Calculated properties

According to mBEEF, the O(S) defect in Al2BaS2Se2 (Cccm) (substituted fraction x = 1/8) has a calculated largest gap near EF of 3.999 eV and a calculated E_LUMO − E_HOMO of 3.999 eV.
According to hybrid DFT (HSE06), the Al(Sn) defect in F6SnSr (R-3) (substituted fraction x = 1/4) has a calculated largest gap near EF of 6.447 eV, a calculated E_LUMO − E_HOMO of 1.044 eV, a total magnetic moment per cell of 1 Bohr magnetons and a largest atomic spin magnetic moment of 0.160 Bohr magnetons.
At the hybrid DFT (HSE06) level, the Ni(Pt) defect in pyrite-type N2Pt (substituted fraction x = 1/16) shows a calculated largest gap near EF of 1.190 eV and a calculated E_LUMO − E_HOMO of 1.190 eV.
According to HSE06+D3(BJ), the N(S) defect (site 2 of 4) in S8SnTiZr2 (P2/m) (substituted fraction x = 1/16) has a calculated largest gap near EF of 0.406 eV and a calculated E_LUMO − E_HOMO of 0.000 eV.
According to M06-SX, the Cd(Ca) defect (11-fold site) in Ca3OSi (Imma) (Cd doping level: 4.17%) has a calculated largest gap near EF of 0.500 eV and a calculated E_LUMO − E_HOMO of 0.500 eV. Experiment gives undoped Ca3OSi (Imma) a band gap of 0.87 eV (powder, diffuse reflectance).
According to r2SCAN+D3(BJ)-ATM, Bi substituting for S (site 2 of 3) in La3CuSiS7 (P63) (1 in 14) has a calculated largest gap near EF of 0.872 eV and a calculated E_LUMO − E_HOMO of 0.028 eV.
At the DD-r2SCANH level, Ru substituting for Sr in Sr2SnO4 (P42/ncm) (1 in 8) (remark: doubtful: the run may have ended in a false, metastable or unconverged electronic or spin state) shows a calculated largest gap near EF of 1.086 eV, a calculated E_LUMO − E_HOMO of 0.000 eV, a total magnetic moment per cell of 2 Bohr magnetons and a largest atomic spin magnetic moment of 1.717 Bohr magnetons. Experimentally, undoped Sr2SnO4 (Cmce) has an optical gap of 4.6 eV (roughly, at an unstated temperature, by optical absorption).
According to DFT (LDA), CsHSe (R3m) has a calculated largest gap near EF of 2.332 eV and a calculated E_LUMO − E_HOMO of 2.332 eV.
At the GW (G₀W₀@HSE06) level, SZr (I41md) (remark: doubtful) shows a calculated largest gap near EF of 0.346 eV and a calculated E_LUMO − E_HOMO of 0.346 eV. Measurements on SZr (NaCl type, Fm-3m) find a band gap of 0 eV (a metal, no gap).
At the HISS level, AcBiK2Se4 (P2/m) shows a calculated largest gap near EF of 2.516 eV and a calculated E_LUMO − E_HOMO of 2.516 eV.
According to DFT (LDA), Br6Cd2Sn (C2/m) has a calculated largest gap near EF of 2.023 eV and a calculated E_LUMO − E_HOMO of 2.023 eV.
According to hybrid DFT (HSE06), the Bi(Se) defect in Ag3NO3Se (R3c) (substituted fraction x = 1/4) (remark: doubtful) has a calculated largest gap near EF of 0.945 eV.
According to optB88-vdW, the Y(Sr) defect in AuBiO6Sr2 (C2/m) (substituted fraction x = 1/10) has a calculated largest gap near EF of 1.146 eV and a calculated E_LUMO − E_HOMO of 0.000 eV.
According to MVS, the V(K) (q = 0) defect (18-fold site) in As2Cu3K3 (R-3m) (32-site supercell) has a calculated largest gap near EF of 1.399 eV and a calculated E_LUMO − E_HOMO of 0.000 eV.
According to DFT (r2SCAN), the V(Ca) (q = 0) defect in CaP4Sr2 (Cc) (28-site supercell) has a calculated largest gap near EF of 1.096 eV and a calculated E_LUMO − E_HOMO of 0.000 eV.
According to hybrid DFT (HSE06), the V(C) (q = 0) defect in Al2CO (P-4m2) (32-site supercell) has a calculated largest gap near EF of 0.682 eV and a calculated E_LUMO − E_HOMO of 0.386 eV.